Simulation summary

Crystal, Symmetry, System, Method, Remark, Result, measured
GaInSb2, R-3m, -, RPBE, doubtful: it includes the strain energy of another functional's geometry, formation energy 0.05 eV/atom, -
Zr5Nb2N7, C2/m, -, r²SCAN, -, formation energy -1.72 eV/atom, -
CdSiN2, R3m, -, GGA-PBE, without LO-TO splitting, top zone-centre optical mode 1040 cm^-1, -
Nb2CSi, R-3m, -, GGA-PBE, -, density of states N(E) averaged over approximately EF ± 0.2 eV 0.661 states/eV per atom; average electron speed at the Fermi level 4.993 10⁵ m/s, -
OsMgSr2O6, Fm-3m, -, GGA-PBE, -, density of states N(E) averaged over approximately EF ± 0.2 eV 0.351 states/eV per atom; DOS spin polarization near EF 76.49 %; highest spin moment of any atom 1.267 μ_B, -
cubic lanthanum aluminate, Pm-3m, (001)-plane biaxial strain: +0.8%, GGA-PBE, doubtful, harmonic mean of the directional hole effective masses 0.919 m_0, -
Na3PO4 (trisodium phosphate), I-42m, -, GGA-PBE, -, softest optical mode frequency at q = 0 (negative if unstable) 132.3 cm^-1, -
AlGaNAs, P3m1, -, LDA, -, density of states N(E) averaged over approximately EF ± 0.2 eV 0.140 states/eV per atom, -
Ni2PdSn, F-43m, -, MACE-MPA-0 (machine-learned potential), -, c11 135.3 GPa; c12 161.8 GPa; c44 66.59 GPa, -
TaLaN2O, Fmmm, +1% strain applied along the [010] axis, r²SCAN, -, atomic volume 13.2 A^3/atom, -
Cu3Co2, R-3m, -, LAK, -, density of states N(E) averaged over approximately EF ± 0.2 eV 0.471 states/eV per atom; DOS spin polarization near EF -45.50 %; highest spin moment of any atom 1.963 μ_B, -
Au3NaSe2, P-3m1, -, vdW-DF-cx, -, electron effective mass 0.23 m_0, -
La2Sb, I4/mmm, (001)-plane biaxial strain: +1.6%, GGA-PBEsol, -, atomic volume 32.1 A^3/atom, unstrained La2Sb (I4/mmm): volume = 32.32 Å³/atom (diffraction)
Ge3C, R3m, -, GGA-PBE, -, atomic volume 17.9 A^3/atom, -
GaCoW2, Fm-3m, -, PET-OMat-S (machine-learned potential), -, softest optical mode frequency at q = 0 (negative if unstable) 44.70 cm^-1, -
GeSi7C8, P3m1, -2.25% strain applied along the [0001] axis, GGA-PBE, -, electron effective mass 0.34 m_0, -
tetragonal barium titanate, -, (001)-plane biaxial strain: -0.75%, GGA-PBEsol, -, atomic volume 12.6 A^3/atom, unstrained BaTiO3 (P4mm): volume = 12.86 Å³/atom (diffraction)
NiFe2Mn, P4mm, -, GGA-PBE, -, net spin moment 0.85 Bohr magnetons per atom, -
WS2, -, "sheet, +2% biaxial strain in its plane", SevenNet-0+D3(BJ) (machine-learned potential), without LO-TO splitting, top zone-centre optical mode 402 cm^-1, -
MgNi2V2O8, P21/c, -, PBE+U, -, net spin moment 0.31 Bohr magnetons per atom, -
perovskite rubidium manganese fluoride, Pm-3m, (001)-plane biaxial strain: -2%, GGA-PBEsol, -, net spin moment 0.00 Bohr magnetons per atom, -
Pd2BaPAs, P4/mmm, "(001) biaxial strain, ε∥ = +3%, ε⊥ = 0", TPSS, doubtful, density of states N(E) averaged over approximately EF ± 0.2 eV 0.317 states/eV per atom, -
Au2Ag3Pd3, P4mm, -, PW91, doubtful, density of states N(E) averaged over approximately EF ± 0.2 eV 0.382 states/eV per atom, -
Al6NP3Sb2, P3m1, -, PET-OMAD-S (machine-learned potential), -, atomic volume 21.1 A^3/atom, -
TiSiO4 (titanium orthosilicate), F-43m, -, LDA, -, bulk elastic modulus 121 GPa, -
Pt4GeSi, P-6m2, -, MACE-MPA-0 (machine-learned potential), -, atomic volume 15.3 A^3/atom, -
WMoS4, Cm, -, PBE+D3(BJ), -, atomic volume 17.3 A^3/atom, -
RhW, Pm-3m, -, GGA-PBE, -, theoretical density 15.47 g/cc; ⟨dNN⟩ 2.714 angstrom; cell length a 3.134 angstrom; mean distance between the rhodium site and the 8 closest atoms 2.714 angstrom, -
Zn5MgS6, Cm, at 2 GPa, GGA-PBE, -, cell length a 14.23 angstrom; b-axis lattice constant 3.839 angstrom; unit-cell edge length c 9.158 angstrom; theoretical density 3.745 g/cc; ⟨dNN⟩ 2.341 angstrom; minimum first-shell distance around Mg 2.399 angstrom, -
rock-salt lithium chloride, -, -, GGA-PBE, -, theoretical density 2.068 g/cc; ⟨dNN⟩ 2.572 angstrom; cell length a 5.145 angstrom; mean distance between the chlorine site and the 6 closest atoms 2.572 angstrom, "density = 2.07 g/cm³ (theoretical density), a = 5.14 Å (298 K)"
AlGa3N4, P-43m, (001)-plane biaxial strain: +1.6%, vdW-DF, without LO-TO splitting, top zone-centre optical mode 655 cm^-1, -
Ge3Si3P4As2, -, "free-standing 2D crystal, +4% equibiaxial in-plane strain", GGA-PBE, -, ionization potential (IP) 5.41 eV, -